- orthorhombic Ag$_3$ZnAl$_2$ (space group Pmmn, #59): r²SCAN shear modulus G 41.1 GPa, Young's modulus (Y) 109 GPa, Poisson's ratio ν 0.32, calculated density 7.62 g/cc, inverse volume compressibility 104 GPa, universal anisotropic index 0.27
- MgZrRuPt (space group F-43m): r²SCAN absorption cross section per unit volume of a small sphere in water from 400 to 700 nm 14 μm²/μm³, absorption cross section per unit volume of a small sphere in water from 700 to 1350 nm 5.2 μm²/μm³
- orthorhombic CsPbPS$_4$ (space group Pnma, #62): r2SCAN+rVV10 electron density-of-states effective mass 1.9 m0, effective density of states for electrons at room temperature 6.7e+19 cm^-3, energy difference between the first and second conduction bands 0.00 eV, effective hole mass 3.6 m0, valence-band density-of-states effective mass 8.9 m0, effective density of states for holes at room temperature 6.6e+20 cm^-3
- monoclinic C$_7$H$_4$N$_2$O$_2$Se (space group P2$_1$, #4): r2SCAN+rVV10 mean atomic volume 11.6 Å³/atom; vs experiment: volume 12.51 Å³/atom (273 K, diffraction)
- hexagonal CaYPd$_4$Sn$_2$ (space group P$\bar{6}$m2, #187): r²SCAN mean atomic volume 20.4 Å³/atom
- monoclinic Y$_3$Cu$_4$Au$_2$ (space group C2/m, #12): r²SCAN imaginary dielectric function ε$_2$ (interband only) at 0.5 eV 81, imaginary dielectric function ε$_2$ (interband only) at 0.75 eV 55, imaginary dielectric function ε$_2$ (interband only) at 1 eV 41, imaginary dielectric function ε$_2$ (interband only) at 1.25 eV 25, imaginary dielectric function ε$_2$ (interband only) at 1.5 eV 19, imaginary dielectric function ε$_2$ (interband only) at 2 eV 8.3
- KHfON (space group Pca21): r²SCAN r2SCAN E$_g$ w/o SOC 3.56 eV
- rhombohedral Cu$_2$MnCr$_3$O$_8$ (space group R$\bar{3}$m, #166): HSE06 calculated spin-resolved band gap (one channel) 3.66 eV
- orthorhombic Na$_5$BiTe$_4$ (space group Immm, #71): HSE06 calculated bandgap 1.46 eV
- tetragonal MnZn$_2$Ga (space group P4/mmm, #123): r²SCAN avg. Bader charge (Mn) 0.43 e, avg. Bader charge (Zn) -0.08 e, avg. Bader charge (Ga) -0.27 e
- hexagonal Ba$_3$Ca$_3$As$_4$P$_2$ (space group P$\bar{6}$2m, #189): r2SCAN + SOC valence-band spin-splitting energy 0.00 meV, valence-band spin-splitting coefficient α 0.08 eV Å, conduction-band spin splitting Δ$_c$ 0.00 meV
- rhombohedral Sr$_2$Rh$_3$Ga (space group R$\bar{3}$m, #166): r²SCAN L* 81, CIELAB a* (+ red, − green) -3, b* 7, CIELAB chroma 8
- orthorhombic LaGdO$_3$ (space group Pnma, #62): r²SCAN ΔE to next VB (same spin) 0.00 eV
- Nb4FeP (space group P4/mcc): r²SCAN N_4d(E$_F$) of Nb in states/(eV·Nb atom) 0.86, N_3d(E$_F$) of Fe in states/(eV·Fe atom) 0.75, N_3p(E$_F$) of P in states/(eV·P atom) 0.073
- tetragonal YTi$_4$Co$_5$ (space group P4/mmm, #123): r²SCAN shear modulus G 76.7 GPa, Young's modulus (Y) 194 GPa, Poisson's ratio ν 0.27, calculated density 6.64 g/cc, inverse volume compressibility 138 GPa, universal anisotropic index 0.02
- cubic V$_3$Al$_2$N (space group P4$_1$32, #213): r²SCAN principal EFG component V$_{zz}$ at the V site 4.80 ×10²¹ V/m², V quadrupolar asymmetry parameter η$_Q$ 0.27, magnitude of C$_Q$(V) 6.03 MHz, highest NQR transition frequency for V 1.28 MHz, principal EFG component V$_{zz}$ at the Al site -0.72 ×10²¹ V/m², Al quadrupolar asymmetry parameter η$_Q$ 0.00
- Na2Mn2SnS6 (space group C2/m): r²SCAN Mn-projected spin moment magnitude from a calculation with spin-orbit coupling 3.65 Bohr magnetons
- rhombohedral Cs$_3$Tl$_2$Cl$_9$ (space group R$\bar{3}$c, #167): r2SCAN+rVV10 avg. Bader charge (Cs) 0.88 e, avg. Bader charge (Tl) 1.37 e, avg. Bader charge (Cl) -0.60 e
- monoclinic RuSb$_4$ (space group C2/c, #15): r2SCAN+rVV10 imaginary dielectric function ε$_2$ (interband only) at 0.5 eV 1.7, imaginary dielectric function ε$_2$ (interband only) at 0.75 eV 5.1, imaginary dielectric function ε$_2$ (interband only) at 1 eV 10, imaginary dielectric function ε$_2$ (interband only) at 1.25 eV 16, imaginary dielectric function ε$_2$ (interband only) at 1.5 eV 18, imaginary dielectric function ε$_2$ (interband only) at 2 eV 21
- CeCoGa (space group C2/m): r²SCAN absorption cross section per unit volume of a small sphere in water from 400 to 700 nm 12 μm²/μm³, absorption cross section per unit volume of a small sphere in water from 700 to 1350 nm 4.5 μm²/μm³
- monoclinic Nb$_6$VW$_2$ (space group C2/m, #12): r²SCAN compression modulus 199 GPa
- tetragonal Zr$_2$CrIn (space group P4/mmm, #123): r²SCAN imaginary dielectric function ε$_2$ (interband only) at 0.5 eV 20, imaginary dielectric function ε$_2$ (interband only) at 0.75 eV 22, imaginary dielectric function ε$_2$ (interband only) at 1 eV 25, imaginary dielectric function ε$_2$ (interband only) at 1.25 eV 23, imaginary dielectric function ε$_2$ (interband only) at 1.5 eV 24, imaginary dielectric function ε$_2$ (interband only) at 2 eV 28
- monoclinic MgFeF$_5$ (space group C2/c, #15): r2SCAN+U elastic stiffness C44 -29.4 GPa, elastic stiffness C55 65.0 GPa, elastic stiffness C66 6.5 GPa, elastic stiffness C15 58.7 GPa, elastic stiffness C25 -22.2 GPa, elastic stiffness C35 -9.3 GPa
- HoNi4Cd (space group F-43m, no. 216): r²SCAN imaginary dielectric function ε$_2$ (interband only) at 3 eV 9.6, imaginary dielectric function ε$_2$ (interband only) at 5 eV 7.6